cubic Cs₂PtAt₆ [Fm3̄m, no. 225]; r2SCAN+rVV10; volumetric mass density 7.37 g/cm3; E_compound − E_competing phases -42 meV/atom
rhombohedral Sr₂BiI [R3̄m, no. 166]; HSE06 hybrid DFT; computed energy gap 1.56 eV
Ba2Ag2PdS4 [C2/m]; HSE06 hybrid DFT; computed energy gap 2.47 eV
K2SiF6 [P-3m1]; r2SCAN0; computed direct band gap 11.53 eV; volumetric mass density 3.10 g/cm3; E_compound − E_competing phases -73 meV/atom; vs experiment: K2SiF6 (Fm-3m): optical gap 9.6 eV (powder, 7.3 K, exciton peak in synchrotron VUV luminescence excitation spectrum); K2SiF6 (cubic, Fm-3m): density 2.66 g/cm³